Calculated properties

Calculations on the point defect Mn_Rh in CrRh2Se4 (space group P-1) (1-in-8 replacement) with vdW-DF (remark: doubtful: it includes the strain energy of another functional's geometry) yield a substitution energy of -0.6 eV.
With DFT-r2SCAN, we obtain for La5PtZn4 (space group P4/mmm) a lattice constant a of 3.740 Å, a lattice constant c of 18.64 Å, a density of 7.332 g/cm³, a mean distance to the nearest neighbour of 3.208 Å and a shortest distance between two atoms of 3.163 Å.
Calculations on the point defect Al_Si in Pd2Si (space group P4/nmm) (1-in-8 replacement) with DFT-r2SCAN yield a density of states within about 0.4 eV of the Fermi level of 0.149 states/eV per atom.
With r2SCAN+rVV10, we obtain for the point defect Al_Pt (next to 3 Mg and 6 Sn) in MgPtSn (space group P-62m) (1-in-9 replacement) a density of states within about 0.4 eV of the Fermi level of 0.312 states/eV per atom.
Calculations on the point defect Re_Ta in trirutile-type MgTa2O6 (1-in-8 replacement) with PET-OMat-S (machine-learned potential) yield a substitution energy of 5.6 eV.
As measured, CaO4Cl2 (Ccce) has a volume of 14.84 Å³/atom (293 K, diffraction). Calculations on CaO4Cl2 (space group Ccce) with rVV10 yield a volume of 15 Å³ per atom.
Calculations on the point defect Sb_Zn (next to 2 S and 2 Se) in Cd2Zn3S2Se3 (space group Imm2) (1-in-9 replacement) with r2SCAN+D4 yield a substitution energy of 3.4 eV.
With DFT-HSE06, we obtain for the point defect Mn_Cd (site 3 of 4) in Cd4Hg3Te7 (space group R3m) (1-in-12 replacement) a lattice constant a of 8.031 Å, a lattice constant b of 4.637 Å, a lattice constant c of 26.60 Å, a mean distance from the doped site to its 4 nearest neighbours of 2.774 Å and a change in volume per atom of -0.397 %.
With PET-OMat-S (machine-learned potential), we obtain for MnCoGa (space group I4mm) a volume of 13 Å³ per atom.
Calculations on a substitutional vanadium impurity at the tin site in HfZr2SnSe8 (space group P-3m1) (1-in-4 replacement) with MACE-MPA-0 (machine-learned potential) (remark: doubtful: it includes the strain energy of another functional's geometry) yield a substitution energy of -0.7 eV.
With DFT-r2SCAN, we obtain for the (110) surface of BaPtZn3 (space group Cmc21) (8.1 Å thick film) (remark: doubtful) a density of states within about 0.2 eV of the Fermi level of 0.318 states/eV per atom.
Calculations on W2Mo3AlN6 (space group P3m1) with DFT-r2SCAN yield a density of states within about 0.4 eV of the Fermi level of 0.554 states/eV per atom.
With DFT-HSE06, we obtain for a neutral vanadium-on-niobium antisite in NbVGe2Sb2 (space group P4mm) (24-atom simulation cell, with respect to the elemental phases) (remark: doubtful: it includes the strain energy of another functional's geometry) a formation energy of 0.8 eV.
Calculations on the (010) surface of In2PSb (space group P21/m) (11.0 Å thick film) with DFT-PBEsol yield a density of states within about 0.2 eV of the Fermi level of 0.404 states/eV per atom.
With DFT-r2SCAN, we obtain for the point defect Cu_Mg^{×} (site 1 of 2) in Mg4Pt5Cu (space group P4/mmm) (40 atoms/cell) a mean outward shift of the defect site's first shell of neighbours of -0.032 Å and a largest shift of a host atom of 0.080 Å.
With DD-r2SCANH, we obtain for CdAl4SbAsP2Se (space group Pm) a theoretical band gap of 1.6 eV.
With PET-MAD-S 1.6 (machine-learned potential), we obtain for AgZn2GaS4 (space group I-42m) a volume of 21 Å³ per atom.
With mBEEF, we obtain for a (10-10) film of MgYAl (about 9 Å thick) a work function of 3.7 eV.
Calculations on a two-dimensional crystal of Bi5SbS4Te5 (space group Cm) (layer count 2) with rVV10 yield an ionization energy of 5.7 eV.
With DFT-r2SCAN, we obtain for PdSeI2 (space group P-1) (remark: doubtful: the gap is so narrow that the bands may be inverted) a hole mass (harmonic mean over directions) of 0.643 m_e.
In the lab, In0.25Ga0.75As (alloy, F-43m) shows a band gap of 1.18 eV (film, strained on GaAs, optical measurement). With DFT-HSE06, we obtain for the point defect Hg_Ga (site 1 of 3) in InGa3As4 (space group Pm) (1-in-12 replacement) a theoretical widest gap near the Fermi level of 0.622 eV and a theoretical gap between filled and empty levels of 0.000 eV.
With MS2, we obtain for the point defect Va_O^{×} (next to 1 Ge and 2 Sn) in HfSn2GeO8 (space group P-4m2) (24-atom simulation cell, with respect to the elemental phases) (remark: doubtful: it includes the strain energy of another functional's geometry) a formation energy of 4.3 eV.
Calculations on the point defect Zn_Hg^{×} (site 2 of 2) in Hg2Zn3Se5 (space group Cm) (30-atom simulation cell, with respect to the elemental phases) with DFT-r2SCAN yield a formation energy of -1.3 eV.
With DFT-r2SCAN, we obtain for a (110) film of Tl5BiTe4 (about 9 Å thick (on the ordered crystal's own axes), with Ag for the outermost Tl) an ionization energy of 4.9 eV.